Simulation summary

Experiment gives unstrained BP (F-43m) a shear modulus of 136 GPa, a Young's modulus of 324 GPa and a Poisson's ratio of 0.15 (polycrystal, derived from nanoindentation modulus and X-ray bulk modulus). DFT-PBEsol predicts that cubic BP (+1.5% biaxial strain in the (001) plane) has a Hill shear modulus of 157.9 GPa, a polycrystalline Young's modulus (Hill) of 353.7 GPa, a strain energy per atom of 6.073 meV per atom, an average in-plane normal stress (+ tensile, − compressive) of 5.541 GPa and an isotropic Poisson ratio (VRH) of 0.120.

PET-MAD-S 1.6 (machine-learned potential) gives intermetallic TiTaMo2 in Fm-3m a Hill shear modulus of 47.33 GPa, a polycrystalline Young's modulus (Hill) of 130.1 GPa, a C11 of 251.9 GPa, a C12 of 133.8 GPa, a C44 of 40.81 GPa and an isotropic Poisson ratio (VRH) of 0.375.

In experiments on unstrained W (bcc, Im-3m), the resistivity is 5.6 μΩ cm. DFT-PBEsol gives bcc W (+2% biaxial strain in the (111) plane) an electron-phonon resistivity at 300 K of 5.8 uOhm cm.

When TiAl3 (phase not stated) at ambient pressure is measured, the band gap is 0 eV (metallic, no gap). DFT-r2SCAN predicts that D022 TiAl3 in I4/mmm (at 6 GPa) has a calculated band-gap energy of 0.00 eV.

Experimentally, AlSb (F-43m) has a volume of 28.86 Å³/atom (diffraction). PBEsol+D3(BJ) gives wurtzite AlSb a volume per atom of 28.3 A^3/atom.

WC gives intermetallic Li2AuSn in F-43m (at 4 GPa) a density of states within about 0.2 eV of the Fermi energy of 0.238 states/eV per atom and a mean Fermi speed of 10.92 10⁵ m/s.

DFT-PBEsol gives SrMg2As2 in P-3m1 (remark: without LO-TO splitting) a highest optical phonon frequency at Γ of 266 cm-1.

DFT-PBEsol predicts that Al3N2P in P3m1 has a volume per atom of 13.2 A^3/atom.